Computed values

With HISS, we obtain for montroydite (HgO) [Pnma] a theoretical largest spacing between adjacent energy levels near the Fermi level of 2.997 eV and a theoretical energy gap between occupied and unoccupied states of 2.997 eV. Measurements on it find a band gap of 2.2 eV (at an unstated temperature).